Mo1 Ti1 (space group Cmmm, No. 65), (001)-plane biaxial strain: +1% by PET-OMat-S (machine-learned potential) → volume 16 Å³ per atom
Sc3AuN (space group Pm-3m) by PET-OMat-S (machine-learned potential) → volume 17 Å³ per atom
Tl2Al2SSe3 (space group P3m1), -2.4% uniaxial strain along [1-100] by PBE+D3(BJ) → volume 26 Å³ per atom
sulvanite-type copper tantalum selenide, uniaxial strain ε = +0.8% along [111] by LDA+U → volume 21 Å³ per atom
C1 Se1 Zn3 (space group P3m1, No. 156) by MACE-MPA-0 (machine-learned potential) → volume 16 Å³ per atom
ordered Sc0.4In0.2Al0.4N (space group R-3m, No. 166), R-3m chemical order, 0% hetero-pairs by PBEsol → volume 10 Å³ per atom
1T-titanium diselenide, (0001)-plane biaxial strain: -0.8% by r2SCAN+rVV10 → volume 22 Å³ per atom; vs observed: unstrained TiSe2 (P-3m1): volume = 21.80 Å³/atom (diffraction)
Hf2 N5 Nb2 Zr1 (space group R3m, No. 160) by PET-OMat-S (machine-learned potential) → volume 12 Å³ per atom